Q: What does PBEsol give for N substituting for O (next to 3 Mg and 1 Zn) in Mg2Zn3O5 (Imm2) (10% N)?
A: The M_tot per cell is 0.999 μ_B and the maximum site-projected spin moment is 0.444 μ_B.

Q: What does HSE06@PBE give for the (11-20) surface of CsSbF6 (R-3) (3.8 Å film)?
A: The VBM depth below vacuum is 11.2 eV.

Q: What does LDA give for the (110) surface of AlN (Fm-3m) (4.3 Å film)?
A: The work function is 4.5 eV.
In experiments on AlN (P63mc), the work function is 4.7 eV.

Task: estimate the r2SCAN result for orthorhombic Sc4In2AlGaN8 (Fmm2).
Answer: volume per atom 11 Å³/atom

Task: estimate the HSE06@PBE result for the (11-20) rhombohedral HgMgTe2 surface (R3m) (thickness t = 9.2 Å).
Answer: calculated energy gap 2.0 eV

Task: estimate the PBE+D3(BJ) result for a sheet of Hf3S5Se (Cm) (1 layer).
Answer: VBM depth below vacuum 6.0 eV

Q: What does PBE give for Al2AsSb (R3m) (remark: without LO-TO splitting)?
A: The top zone-centre optical mode is 347 cm⁻¹.

Q: What does PBEsol give for B2 AuMg (Pm-3m)?
A: The volume per atom is 17 Å³/atom.
Experiment gives it a volume of 17.31 Å³/atom (diffraction).

Task: estimate the PBE result for orthorhombic TiSnTe4 (Imma).
Answer: formation energy per atom -0.4 eV per atom

Task: estimate the vdW-DF-cx result for a sheet of Ta2PdSe6 (C2/m) (1 layer).
Answer: work function 5.3 eV

Task: estimate the PBE result for 1T-NiTe2 (P-3m1).
Answer: a-axis lattice constant 3.886 Å, unit-cell parameter c 5.332 Å, ρ 7.475 g/cm3, mean nearest-neighbour distance 2.598 Å and shortest interatomic distance 2.598 Å
As measured, it has a = 3.86, c = 5.3 Å (CdI2 type (C6)) and a density of 7.72 g/cm³ (directly measured).

Task: estimate the PBE result for the (001) B20 RuGe surface (P213) (thickness t = 9.8 Å).
Answer: work function 4.6 eV

Task: estimate the optB88-vdW result for a neutral tellurium vacancy defect (site 2 of 4) in triclinic In2TeSe (P1) (supercell size: 32 atoms, reference: pure elements) (remark: doubtful: it includes the strain energy of another functional's geometry).
Answer: formation energy E_f 1.0 eV

Task: estimate the HSE06@PBE result for 10H-PbI2 (P3m1).
Answer: calculated minimum direct energy gap 2.884 eV
Experimentally, PbI2 (hexagonal, P-3m1) has a band gap of 2.3 eV (300 K, direct).

Task: estimate the r2SCAN result for a neutral zirconium vacancy defect (site 2 of 2) in monoclinic HfZr4N5 (C2/m) (calculated in a cell of 30 atoms).
Answer: electronic density of states near the Fermi level (within about 0.4 eV) 0.264 states/eV per atom

Q: What does LDA give for monoclinic TiW (P21/m)?
A: The electronic density of states near the Fermi level (within about 0.2 eV) is 1.205 states/eV per atom and the average Fermi velocity is 3.353 10⁵ m/s.

Task: estimate the PBE result for the (11-20) rhombohedral Al5P3As2 surface (R3m) (thickness t = 5.9 Å).
Answer: VBM depth below vacuum 5.5 eV

Task: estimate the EAM (force field) result for the (100) monoclinic PtNi3 surface (C2/m) (thickness t = 8.5 Å).
Answer: E_surf 2.2 J/m2

Q: What does PBE give for 1T-PtTe2 (remark: doubtful)?
A: The average Fermi velocity is 5.256 10⁵ m/s.

Q: What does LAK give for a zinc dopant on an indium site in cubic Ir3In (Pm-3m) (1 of 8 replaced) (remark: doubtful: it includes the strain energy of another functional's geometry)?
A: The substitution energy is -0.1 eV.

Q: What does HSE06@PBE give for the (0001) α-quartz-type CO2 surface (thickness t = 4.6 Å)?
A: The EA is 3.0 eV.

Task: estimate the PBE result for orthorhombic SnGe7 (Pmm2).
Answer: calculated energy gap between occupied and unoccupied states 0.018 eV

Q: What does r2SCAN give for cubic SrH2 (Fm-3m)?
A: The volume per atom is 17 Å³/atom.
Experimentally, SrH2 (Pnma) has a volume of 14.93 Å³/atom (293 K, diffraction).

Q: What does LDA give for the (010) surface of PdNiGeSi (Pmc21) (11.8 Å film)?
A: The E_surf is 1.9 J/m2.

Task: estimate the MACE-MPA-0 (machine-learned potential) result for hexagonal Rb2CO3 (P63/mcm).
Answer: formation energy per atom -1.8 eV per atom
Experimentally, Rb2CO3 (P21/c) has a formation enthalpy of -1136 kJ/mol (298 K).

Q: What does PBE+D3(BJ) give for the (010) orthorhombic LiC surface (Immm) (thickness t = 7.2 Å) (remark: doubtful: it includes the strain energy of another functional's geometry)?
A: The E_surf is 1.1 J/m2.

Task: estimate the LDA result for the (111) surface of L12 ScAl3 (Pm-3m) (9.4 Å film) (remark: doubtful: it includes the strain energy of another functional's geometry).
Answer: E_surf 1.5 J/m2

Q: What does PBE give for tetragonal CeRh2P2 (P4/nmm)?
A: The calculated energy gap is 0.0 eV.

Task: estimate the PBE result for the (010) surface of Ni2SiGe (Pmc21) (17.0 Å film).
Answer: work function 4.4 eV

Task: estimate the PBEsol result for a mercury dopant on a silver site in tetragonal AgTa2Sb3 (P-4m2) (1 of 4 replaced).
Answer: substitution energy 0.1 eV

Task: estimate the PBEsol result for the (100) tetragonal VNbO4 surface (I-4m2) (thickness t = 7.7 Å).
Answer: mean nearest-neighbour distance 1.899 Å, distance between the top and bottom atomic planes of the slab 6.240 Å and shortest interatomic distance 1.819 Å

Q: What does PBEsol give for Al substituting for Fe (site 1 of 2) in MnFe2Ni5 (Cmmm) (12.5% Al)?
A: The a-axis lattice constant is 4.971 Å, the cell length b is 6.969 Å, the unit-cell parameter c is 5.009 Å, the mean dopant–neighbour distance over the 12 closest atoms is 2.500 Å and the per-atom volume change ΔV/V_0 is 0.396 %.